First-principles data

At the PET-OMat-S (machine-learned potential) level, barium azide (BaN6) (P21/m, monoclinic) shows a Voigt–Reuss–Hill shear modulus of 11.92 GPa, a Hill-averaged Young's modulus of 31.95 GPa, a Poisson's ratio (Hill) of 0.340, a longitudinal acoustic velocity (polycrystalline average) of 3.986 km/s, a polycrystalline transverse sound velocity of 1.962 km/s and an elastic Debye temperature θD of 255.3 K.
According to r2SCAN, intermetallic Ru5Ni4 (I4/mmm, tetragonal) has a DOS near EF (about ±0.2 eV) of 1.113 states/eV per atom.
At the rVV10 level, Sn2H7N3O2 (P-1, triclinic) shows a formation energy of -0.04 eV/atom.
According to PET-OMat-S (machine-learned potential), TaWIrNi5 (Amm2) has a bulk modulus of 248 GPa.
According to r²SCAN+rVV10, BaClI (C2/m, monoclinic) has a computed minimum direct band gap of 4.967 eV.
At the r2SCAN level, intermetallic Mo5Ni (C2/m, monoclinic) shows a formation energy of 0.27 eV/atom.
At the r2SCAN level, Hf6PtSn (P-3) (+3% biaxial strain in the (0001) plane) shows an a-axis lattice constant of 7.951 Å, a unit-cell edge length c of 9.268 Å, a mass density of 13.60 g/cc, a mean nearest-neighbor separation of 2.818 Å, a distance from hafnium to the closest atom in its first coordination shell of 2.744 Å and a first-shell Hf bond distance (max.) of 3.558 Å.
According to PBEsol, sodium lithium molybdenum fluoride (NaLi2MoF6) (R-3, rhombohedral) has a formation energy of -2.62 eV/atom.
According to rev-vdW-DF2, carbon dioxide (CO2) (Pnma, orthorhombic) (external pressure of 2 GPa) (remark: doubtful: the differences between the cells may be largely numerical noise or rounding; without LO-TO splitting) has a top zone-centre optical mode of 2336 1/cm. As measured, CO2 (alpha-CO2 (cubic), Pa-3) has a highest zone-centre phonon of 2344 cm⁻¹ (film, 65 K, infrared transmission spectroscopy).
According to SevenNet-0 (machine-learned potential), intermetallic Nb5Mo (Cmmm, orthorhombic) (external pressure of 16 GPa) has an atomic volume of 16.6 Å3/atom.
According to HSE06, MgLa3N (Pmmm) (-3% biaxial strain in the (010) plane) has a DOS near EF (about ±0.2 eV) of 0.836 states/eV per atom, an energy difference ΔE with respect to the unstrained lattice of 11.05 meV/atom and a mean in-plane normal stress in the tension-positive convention of -2.060 GPa.
According to BEEF-vdW, Ba2WAuO6 (C2/m) has a computed E_gap of 0.00 eV.